[HSE03] MnNiP2S6 (No. 5): calculated E_gap = 2.0 eV
[HSE] Hf3Si3N8 (R3): calculated E_gap = 3.9 eV
[GGA-PBE] Ag2CdMg (No. 25), lattice parameters set to Ag2CdTl values: calculated E_gap = 0.0 eV
[GGA-PBE] LiCa4GaAs4 (No. 8): calculated E_gap = 0.2 eV
[GW (G₀W₀@PBE)] In3GaP4 (No. 215), uniaxially strained by -2.4% along [110]: calculated E_gap = 1.3 eV [measured: In0.75Ga0.25P (P63mc): band gap = 1.6 eV (nanostructure, 10 K, photoluminescence assigned to band-to-band emission)]
[PBE+rVV10L] TaNF (No. 156): calculated E_gap = 0.0 eV
[GW (G₀W₀@PBE)] Hf2SnPtS8 (No. 10): calculated E_gap = 1.4 eV
[r²SCAN] InAl2N2As (No. 156): calculated E_gap = 0.0 eV
[HSE06@PBE] MgGeN2 (No. 156): calculated E_gap = 1.5 eV [measured: MgGeN2 (Pna21): band gap = 4.28 eV (film, optical transmittance)]
[HSE06@PBE] MgS (F-43m): calculated E_gap = 4.4 eV
[HSE] YNbN2Br2, free-standing 2D crystal: calculated E_gap = 1.7 eV
[HSE06@PBE] In6WO12 (No. 148): calculated E_gap = 3.6 eV
[HSE06@PBE] CdZnGa4O8 (No. 12), -1% isotropic strain within the (001) plane: calculated E_gap = 2.4 eV
[GGA-PBEsol] tetragonal PbTiO3 (P4mm), on the lattice of BaTiO3: calculated E_gap = 1.6 eV
[GFN1-xTB (tight binding)] 2H-WS2 (P63/mmc), -0.75% uniaxial strain along [11-20] (remark: doubtful: it relaxed to a cell whose proportions differ from the given one's by over 8%): calculated E_gap = 1.8 eV [measured: unstrained WS2 (2H, P63/mmc): band gap = 1.35 eV (single crystal, 300 K, indirect, optical absorption)]
[GGA-PBEsol] W8CoNiSi2 (P422), -4.5% biaxial strain in the (001) plane: calculated E_gap = 0.0 eV
[GGA-PBEsol] Cu3Te2 (No. 99), +1.5% isotropic strain within the (001) plane: calculated E_gap = 0.0 eV
[GGA-PBE] Mg6CdZnO8 (No. 12): calculated E_gap = 2.6 eV
[vdW-DF2] Sr2TiFeO6 (No. 225), uniaxially strained by +3% along [110]: calculated E_gap = 0.0 eV
[r2SCAN+rVV10] Pb2SSe (No. 166): calculated E_gap = 0.6 eV [measured: PbS0.5Se0.5 (alloy, Fm-3m): band gap = 0.33 eV (300 K)]
[WC] Rb4PtPdC4 (P-3m1), on the lattice of Cs4PtPdC4: calculated E_gap = 1.3 eV
[GGA-PBE] Sc7InN8 (No. 10), ε = -3.6% along [001], all other strain components zero: calculated E_gap = 0.2 eV
[B3LYP] BaSn3O4 (No. 8), at 2 GPa: calculated E_gap = 1.8 eV
[PBE+D3(BJ)] wurtzite GaSb, -3% isotropic strain within the (10-10) plane: calculated E_gap = 0.0 eV [measured: GaSb (P63mc): band gap = 0.84 eV (nanostructure, monochromated valence EELS onset)]